formula & space group & theory & V(300 K) from r2SCAN+U including phonons [Å^3/atom] & experimental value \\
\hline
Li$_{2}$FeScO$_{4}$ & No. 119 & r²SCAN+U, at 300 K with vibrations & 9.69 & - \\
orthorhombic CrVO$_{4}$ & No. 63 & r²SCAN+U, at 300 K with vibrations & 11.61 & volume 11.38 Å³/atom (diffraction) \\